At the DFT-PBE level, rubidium iodide (P63/mmc, #194) (at 1 GPa, started as wurtzite) shows a calculated electronic band gap of 3.80 eV. Experiment gives RbI (Fm-3m) at ambient pressure a band gap of 5.8 eV.